First-principles data

| Compound | Space group | System | Method | Remark | Result | lab value |
|---|---|---|---|---|---|---|
| antifluorite potassium sulphide | - | neutral vacant potassium site, 24-atom cell, K-rich growth conditions | MACE-MPA-0 (machine-learned potential) | - | defect formation energy 1.5 eV | - |
| InGaN2 | - | (11-20) film, about 8 Å thick (on the ordered crystal's own axes), with Al for the outermost In | PW91 | - | theoretical smallest direct gap 1.053 eV | - |
| orthorhombic chromium monoboride | Cmcm | - | r2SCAN | - | density of states within about 0.2 eV of the Fermi level 0.605 states/eV per atom; mean Fermi velocity 3.589 10⁵ m/s | - |
| 1T-tin(IV) selenide | P-3m1 | - | PBEsol+D3(BJ) | - | mean electron mass 0.30 m_e | electron mass 2.9 m_e (trigonal, density-of-states) |
| L10-ordered MnGa | - | (110) face, 7.7 Å thick layer | PBE | - | surface energy 1.4 J/m2 | - |
| tetragonal Li2CrF6 | P4_2/mnm | (100) face, 4.6 Å thick layer | PBE+U | - | largest spin moment on one atom 1.916 μB | - |
| SrTiO3 | R3m | - | rigid-ion Morse (force field) | doubtful | volume 12 Å³/atom | SrTiO3 (Pm-3m): volume 11.91 Å³/atom (diffraction) |
| C49 TiSi2 | Cmcm | (001) surface, 5.3 Å film | rVV10 | - | work function 4.6 eV | TiSi2 (Fddd): work function 3.95 eV |
| rutile vanadium dioxide | P4_2/mnm | (100) face, 11.3 Å thick layer | PBEsol | - | density of states within about 0.2 eV of the Fermi level 0.473 states/eV per atom; spin polarisation near the Fermi level 81.12 %; largest spin moment on one atom 0.913 μB | - |
| tetragonal gamma-lithium aluminum oxide | - | neutral aluminum-on-lithium antisite defect, supercell size: 32 atoms, reference: pure elements | MACE-MPA-0 (machine-learned potential) | doubtful | defect formation energy 3.1 eV | - |
| tetragonal TiCoNiAl | P4mm | (110) face, 4.1 Å thick layer | PBE | - | density of states within about 0.2 eV of the Fermi level 0.800 states/eV per atom | - |
| Ca4PSbO | I4mm | - | HSE06 | - | theoretical band gap 1.9 eV | - |
| ilmenite (TiFeO3) | - | (0001) face, 9.2 Å thick layer | PBEsol | - | theoretical band gap 0.0 eV | - |
| Zr2Ti2Te3Se5 | - | two-dimensional structure | revPBE | - | work function 4.9 eV | - |
| lonsdaleite (C) | P63/mmc | - | PBE+D3 | - | theoretical smallest direct gap 5.048 eV | C (diamond, Fd-3m): smallest direct gap 7.4 eV (single crystal, 300 K, type IIa, optical) |
| trigonal CoNi2 | P-3m1 | (0001) face, 18.0 Å thick layer | PBEsol | - | surface energy 2.2 J/m2 | - |
| tetragonal zirconium orthosilicate | I-4m2 | (100) face, 7.4 Å thick layer | rigid-ion Morse (force field) | - | surface energy 1.7 J/m2 | - |
| monoclinic AlGaB4N6 | Pm | zinc on the boron site (site 1 of 4), site fraction 1/8 | LDA | doubtful | net spin moment of the cell 0.414 μB; largest spin moment on one atom 0.112 μB | - |
| cubic aluminum arsenide | Pa-3 | (001) face, 3.5 Å thick layer | r2SCAN | - | electron affinity 3.7 eV | AlAs (zincblende, F-43m): electron affinity 3.5 eV (298 K) |
| trigonal Ti2NbCN2 | P3m1 | neutral vacant titanium site (next to 6 N), supercell size: 24 atoms, reference: pure elements | r2SCAN | - | defect formation energy 3.5 eV | - |
| cubic Co2FeSi | Fm-3m | vanadium on the iron site, site fraction 1/8 | PBEsol | - | net spin moment of the cell 39.92 μB; largest spin moment on one atom 2.708 μB | - |
| In2GaB3Al2P8 | Pm | - | PBEsol | - | bulk modulus 98 GPa | - |
| monoclinic YScInN3 | C2/m | - | PBEsol | - | lattice constant a 10.36 Å; lattice constant b 4.685 Å; lattice constant c 6.641 Å; density 6.322 g/cm³; mean distance to the nearest neighbour 2.269 Å; β of the conventional cell 108.6 ° | - |
| hexagonal Gd2O3 | P-3m1 | - | SevenNet-0 (machine-learned potential) | - | volume 14 Å³/atom | Gd2O3 (Ia-3): volume 15.80 Å³/atom (293 K, diffraction) |
| monoclinic CoGe | C2/m | (110) surface, 10.6 Å film | PBEsol | - | density of states within about 0.2 eV of the Fermi level 0.784 states/eV per atom | - |
| skippenite (Bi2Se2Te) | R-3m | sheet, 1 layer | PET-MAD-S 1.6+D3(BJ) (machine-learned potential) | - | cleavage energy 0.3 J/m2 | - |
| monoclinic InAl3Ga2N6 | Cm | lead on the indium site, site fraction 1/4 | PBE+D3(BJ) | doubtful: the moment doesn't fit the electron count, so bands are partly filled on this k-mesh | net spin moment of the cell 0.889 μB; largest spin moment on one atom 0.202 μB | - |
| rhombohedral lithia | R-3m | cadmium on the lithium site, doped at 1 in 16, biaxially strained by +1.6% in the (111) plane | PBEsol+D3(BJ) | doubtful: it includes the strain energy of another functional's geometry | substitution energy 5.2 eV | - |
| hexagonal titanium arsenide | P6_3/mmc | (11-20) face, 5.5 Å thick layer | PBE | - | mean distance to the nearest neighbour 2.467 Å; distance between the film's outermost nuclei 4.073 Å; shortest distance between two atoms 2.425 Å | - |
| trigonal RhRu2 | P-3m1 | (10-11) face, 11.0 Å thick layer | PBE | - | surface energy 2.8 J/m2 | - |
| 2H-tungsten telluride | P6_3/mmc | two-dimensional structure, 2 layers thick | HSE06@PBE | - | ionization energy 4.7 eV | - |
| B1 titanium monocarbide | - | (001) face, 8.6 Å thick layer | PBE | - | density of states within about 0.2 eV of the Fermi level 0.174 states/eV per atom | - |